{"formula": "rutile-type silicon(IV) oxide", "xc": "PBEsol0", "calculated band gap [eV]": 7.93, "observed": "optical gap 8.75 eV (single crystal, 290 K, optical absorption threshold)"}
{"formula": "monoclinic In2SiGeO7", "sg": "Cm", "case": "uniaxial strain ∥ [001]: +0.8%", "xc": "MACE-MPA-0 (machine-learned potential)", "energy relative to the unstrained structure [meV/atom]": 0.326, "σ_uniaxial (tensile > 0) [GPa]": 1.022}
{"formula": "Cu4AlGa3O8", "sg": "P-3m1", "xc": "PBEsol+U", "average electron effective mass [m₀]": 0.49}
{"formula": "orthorhombic K2NiCrF7", "sg": "Imma", "xc": "PBE+U", "heat of formation [eV atom⁻¹]": -2.90}
{"formula": "hexagonal Ir2GaSb", "sg": "P-6m2", "case": "under +4.5% shear between [11-20] and [1-100]", "xc": "DFT-PBEsol", "electronic DOS in a window of about ±0.2 eV centered on the Fermi energy [states/eV per atom]": 0.404, "average v_F [10⁵ m/s]": 7.218}
{"formula": "Li4Br3Cl", "sg": "Pm-3m", "case": "+3.38% shear strain between [001] and [110]", "xc": "DFT-PBEsol", "average electron effective mass [m₀]": 0.37}
{"formula": "tetragonal CuAlGaSe4", "sg": "I-4", "xc": "PET-MAD-S 1.6 (machine-learned potential)", "incompressibility [GPa]": 41}
{"formula": "tetragonal NbNO", "sg": "I41md", "case": "uniaxial strain ∥ [110]: +1%", "xc": "WC", "volume per atom [Å^3/atom]": 13.1, "observed": "unstrained NbNO (P21/c): volume 10.65 Å³/atom (diffraction)"}